Computed values

[DFT (r2SCAN)] hexagonal delafossite YCuO₂(21-30) surface: surface energy = 1.05 J/m2
[r²SCAN+rVV10, without spin-orbit coupling, at 300 K] tetragonal strontium disulfide in I4/mcm: density-of-states mass of the electrons = 2.08 mₑ, density-of-states mass of the holes = 0.69 mₑ
[r²SCAN+rVV10] 1T-RhTe2 in P-3m1, no spin: volume = 24.0 Å³/atom; vs experiment: RhTe2 (Pa-3): volume = 22.27 Å³/atom (diffraction)
[a hybrid's calculation of manganese's light (HSE06 ΔSCF on r²SCAN+U's structure, scaled to measurement)] Ca₃Ga₂Si₃O₁₂ garnet: energy of Mn²⁺'s emission = 2.175 eV
[DFT (r2SCAN)] G-phase Zr₆Co₁₆Ge₇(311) surface: surface energy = 2.26 J/m2
[DFT (r2SCAN)] orthorhombic Ni₅Pd₂(130) surface in Ibam: work function = 4.67 eV
[r²SCAN+U] triclinic LiMn(CO₃)₂ in P-1: calculated least direct gap = 1.53 eV
[DFT (r2SCAN)] rhombohedral Zr₂Ir₃In₂ in R-3m: density = 12.28 g/cm³, energy above competing phases = 0 meV/atom, cohesive energy = 6.09 eV/atom, states at Fermi level = 0.27 per eV per atom
[r²SCAN+rVV10] tetragonal RbSrNb₂O₆ in P4/mmm: density = 5.79 g/cm³, energy above competing phases = -30 meV/atom, cohesive energy = 6.35 eV/atom, states at Fermi level = 0.18 per eV per atom
[DFT (r2SCAN)] orthorhombic WFeB in Pnma: energy of the cheapest swap of two unlike atoms = 2.02 eV
[r²SCAN+rVV10] cubic antiperovskite Sr₃PbO: shear modulus = 41 GPa, Young's modulus = 95 GPa
[hybrid DFT (HSE06)] trigonal KSbTeO₆ in P-31c: volume = 16.0 Å³/atom
[DFT (r2SCAN)] orthorhombic Ca₂Rh₂Al in Immm: bulk modulus = 80 GPa
[DFT (LDA)] orthorhombic Ca₂Pd₂Si in Fdd2: net moment = 0.00 μB/atom
[r²SCAN+U] triclinic Ca₈La₈Fe₈RhSn₇O₄₈ in P1: density = 6.02 g/cm³, energy above competing phases = 31 meV/atom
[DFT (r2SCAN)] cubic GdNi₂Sn in Fm-3m: energy of formation = -0.39 eV/atom
[DFT (r2SCAN)] orthorhombic MnFeGa(101) surface in Pnma: work function = 4.23 eV
[DFT (r2SCAN)] Mo2NiP in C2/m: bulk modulus = 264 GPa
[DFT (r2SCAN)] Ga15SbN16 in Im-3m, (111) surface (remark: perhaps lowered by a distortion): surface energy = 0.73 J/m2
[vdW-DF-cx] Gd2C in R-3m: volume = 22.8 Å³/atom
[DFT (r2SCAN)] Heusler Pd₂MnSn(211) surface: work function = 4.38 eV
[r²SCAN+rVV10] monoclinic ZrNbSe₄(001) surface in P2/m: surface energy = 0.19 J/m2
[DFT (r2SCAN)] rocksalt zirconium carbide(100) surface, slab: large: adsorption energy of O by r2SCAN = -0.30 eV, adsorption energy of OH by r2SCAN = -0.10 eV, adsorption energy of O less that of OH by r2SCAN = -0.20 eV
[DFT (r2SCAN)] rhombohedral Ni₂PtSi₄(10-14) surface in R-3m, non-spin-polarized: surface energy = 1.58 J/m2